Calculated properties

Ru(0001) surface, 8.5 Å film
functional: DFT-PBEsol
work function: 5.12 eV
experiment: work function = 5.52 eV (single crystal, (0001) face, photoemission)

Al2RhRu3Ti2 (#119), neutral Ru_Rh, 32-atom cell
functional: DFT-PBE
average nearest-neighbor outward relaxation at the defect site: -0.020 Å
maximum atomic displacement in the host lattice: 0.035 Å

ordered CdS0.25Se0.75 (#25)
functional: DFT (LDA)
E_f: -0.57 eV/atom

PbS (#186)
functional: DFT-PBE
atomic volume: 28.2 A^3/atom
experiment: PbS (Fm-3m): volume = 26.06 Å³/atom (250 K, diffraction)

ordered Mg0.5Zn0.5S0.5Se0.5 (#156)
functional: DFT-PBE
E_f: -1.00 eV/atom

fcc LaH3(110) surface, 9.8 Å film
functional: DFT (LDA)
electron affinity: 2.10 eV

ordered PbHf0.5Zr0.5S3 (#26)
functional: WC
direction-averaged hole mass mh (harmonic mean): 0.571 m₀

InScYN3 (#156), Pb_In, 1 in 4
functional: WC
remark: doubtful: the moment doesn't fit the electron count, so bands are partly filled on this k-mesh
M_tot per cell: 0.543 μ_B
maximum site-projected spin moment: 0.108 μ_B

Nb2Ta2TiN5 (#139), neutral V_Ta, 50-atom cell, from the pure elements
functional: PET-OMAD-S (machine-learned potential)
energy of formation: -0.29 eV

LiOH, neutral O vacancy in a sheet, 24-atom cell
functional: HSE06@PBE
theoretical width of the largest electronic gap close to EF: 4.509 eV
theoretical occupied-unoccupied gap: 4.509 eV

VWS2Se2 (#187), Br_S, 1 in 8
functional: PBE+D3(BJ)
cell parameter a: 3.215 Å
lattice parameter c: 12.26 Å
mean distance between the dopant and its 3 nearest neighbours: 2.611 Å
relative change in volume per atom: 0.173 %

CsCl-type MnNi
functional: SevenNet-0 (machine-learned potential)
atomic volume: 12.4 A^3/atom
experiment: volume = 13.23 Å³/atom (diffraction)

ilmenite-type ZnGeO3 (R-3), (11-20) surface, 5.0 Å film
functional: r2SCAN+D3(BJ)
surface energy per unit area: 1.46 J/m^2

In3AlGa2P3As3 (Cm)
functional: r2SCAN+D3(BJ)
remark: doubtful: it includes the strain energy of another functional's geometry
E_f: -0.39 eV/atom

ZrBr3 (P63/mcm), Hf substituting for Zr, 1 in 6
functional: DFT (LDA)
electronic DOS in a window of about ±0.4 eV centered on the Fermi energy: 0.315 states/eV per atom

ordered ScTa0.5Nb0.5O4 (#82)
functional: MACE-MPA-0 (machine-learned potential)
highest zone-center phonon frequency of the computed cell: 768.9 cm-1

NiPtGeSi(110) surface (#99), 4.8 Å film
functional: DFT (LDA)
theoretical bandgap: 0.00 eV

GeO2 (#141)
functional: DFT-PBEsol
cell parameter a: 3.727 Å
lattice parameter c: 9.093 Å
density: 5.502 g/cm3
avg. NN distance rNN: 1.877 Å
shortest interatomic contact: 1.877 Å
experiment: GeO2 (phase not stated): density = 4.25 g/cm³

ordered Mg0.5Zn0.5O(100) surface (#59), 6.1 Å film
functional: DFT-PBE
remark: doubtful: the cells may differ in a second way, such as a distortion that only some of them made, so their differences needn't come from the stated change
avg. NN distance rNN: 1.990 Å
z_max − z_min of the slab's atomic positions: 8.093 Å
shortest interatomic contact: 1.954 Å

GaBP2 (#160), Cd_Ga, 1 in 7
functional: DFT (LDA)
remark: doubtful: it includes the strain energy of another functional's geometry
substitutional energy: 1.43 eV

CuTeBr (#70), 2D slab, 2 layers
functional: PBE+D3(BJ)
CBM effective mass: 0.74 m₀

ordered ZrS0.5SeTe0.5 (#6)
functional: PET-OMat-S (machine-learned potential)
remark: doubtful: it includes the strain energy of another functional's geometry
E_f: -1.27 eV/atom

HfS2, neutral V_Hf in a sheet, 36-atom cell
functional: DFT-HSE06
remark: doubtful: the step to a band edge, which was taken from another method's bands, may not hold here
work function: 6.67 eV

BiI3-type FeCl3, 2D slab, 1 layer
functional: optB88-vdW
remark: not the ground state
ionisation energy: 7.34 eV

NaCl-type NaBr(110) surface, 16.7 Å film
functional: DFT-PBE
electron affinity: 2.24 eV
experiment: NaBr (Fm-3m): electron affinity = 0.4 eV (experimental parameter quoted from the review by Poole et al.)

delafossite AlAgO2 (#166)
functional: HSE06@PBE
theoretical bandgap: 2.82 eV
experiment: band gap = 3.2 eV (3-layer polytype, powder, diffuse reflectance)

ordered Ba0.75Sr0.25SnO3 (#229)
functional: DFT-PBE
atomic volume: 14.8 A^3/atom

MgZn2-type Al2Hf(10-10) surface, 9.1 Å film
functional: DFT-PBEsol
electronic DOS in a window of about ±0.2 eV centered on the Fermi energy: 0.501 states/eV per atom

3R-CaSi2(11-20) surface, 7.6 Å film
functional: vdW-DF
electronic DOS in a window of about ±0.2 eV centered on the Fermi energy: 0.675 states/eV per atom

TiGe2O6 (#5)
functional: PBE+U
CBM effective mass: 1.19 m₀

NbHfS4 (#10), 2D slab, 2 layers
functional: DFT (LDA)
work function: 5.63 eV

β-Si3N4(0001) surface, 7.3 Å film
functional: DFT-r2SCAN
electron affinity: 3.64 eV
experiment: Si3N4 (amorphous): electron affinity = 2.1 eV